Calculated properties

PdAuSn2 (space group P-3m1, No. 164); DFT (PBEsol); volume 21 Å³/atom
GeBrI (space group P3m1, No. 156); optB88-vdW; volume 33 Å³/atom
NaLiTa2O6 (space group R3, No. 146), +1.5% axial strain in the [1-100] direction; DFT (PBEsol) (remark: doubtful: the k-points may have missed a band edge, or a crossing of bands); hole mass (harmonic mean over directions) 2.658 m_e
In2GaP3 (space group Cm, No. 8); HSEsol; calculated smallest direct gap 1.358 eV
alpha-caesium lead iodide (space group Pm-3m, No. 221); WC; calculated band gap 1.3 eV
Ga6Al2P7As (space group P3m1), +2.25% biaxial strain in the (0001) plane; DFT (r2SCAN); hole mass (harmonic mean over directions) 0.347 m_e; energy relative to the unstrained cell 12.60 meV/atom; mean in-plane stress, positive in tension 4.263 GPa
CsCl-type ZnLa (space group Pm-3m); DFT (PBEsol); volume 25 Å³/atom [experiment: volume = 26.37 Å³/atom (diffraction)]
lead zirconate titanate 50/50 (Pb2ZrTiO6) (space group Amm2, No. 38); DFT (PBEsol) (remark: without LO-TO splitting); highest zone-center phonon 786 cm-1
cubic double perovskite strontium nickel molybdate, +3% [001]/[110] shear strain; DFT (PBEsol) (remark: doubtful); magnetic moment 0.2 μB/atom
TeSe (space group P3221, No. 154), biaxially strained by -1.6% in the (0001) plane; PET-OMat-S+D3(BJ) (machine-learned potential); lowest optical phonon at the zone centre (negative if imaginary) 41.62 cm⁻¹
HfZn (space group Pm-3m); DFT (PBEsol); density 11.74 g/cm³; mean distance to the nearest neighbour 2.819 Å; lattice constant a 3.255 Å; mean distance from the Hf site to its 8 nearest neighbours 2.819 Å
Sr3ZrOsO7 (space group I4mm, No. 107); SevenNet-0 (machine-learned potential); shear modulus (Hill average) 55.32 GPa; Young's modulus (Hill average) 145.4 GPa; elastic constant C11 214.2 GPa; elastic constant C12 74.08 GPa; elastic constant C13 90.95 GPa; elastic constant C33 240.3 GPa
hexagonal close-packed platinum; optB86b-vdW (remark: without LO-TO splitting); highest zone-center phonon 179 cm-1
TiMoAlC (space group P-6m2); DFT (PBEsol); formation energy -0.6 eV/atom
AuInSe2 (space group P3m1); SevenNet-0 (machine-learned potential) (remark: without LO-TO splitting); highest zone-center phonon 173 cm-1
Si2CGe (space group P3m1); DFT (LDA) (remark: doubtful: it includes the strain energy of another functional's geometry); formation energy 0.3 eV/atom
CuAlCr4S8 (space group F-43m, No. 216), biaxially strained by +0.75% in the (001) plane; DFT (PBE) (remark: doubtful: the gap is so narrow that the bands may be crossed or inverted); calculated band gap 0.1 eV
Hf4P2Se3SCl2, isolated sheet; DFT (PBE); calculated band gap 0.3 eV
Nb3IrNi2 (space group Pmma, No. 51); DFT (PBE); volume 15 Å³/atom
zinc-blende aluminum monophosphide; MACE-MPA-0 (machine-learned potential); energy relative to the wurtzite structure -6.80 meV/atom
cadmium diiodide (CdI2), isolated sheet, in-plane strain: +1%, biaxial; HSEsol; ionization potential 7.1 eV
ordered Cd0.5Zn0.5S (space group P3m1, No. 156), -3.6% axial strain in the [0001] direction; DFT (PBEsol); mean transverse strain 1.207 %
ZrTaNb2N4 (space group P-6m2, No. 187), +1.5% axial strain in the [0001] direction; rev-vdW-DF2; volume 11 Å³/atom
ZnHg4S5 (space group I-4m2); MACE-MPA-0 (machine-learned potential); elastic constant C44 25.14 GPa; Poisson's ratio (Hill average) 0.353; longitudinal speed of sound in a polycrystal 3.298 km/s; transverse speed of sound in a polycrystal 1.573 km/s; elastic Debye temperature 178.8 K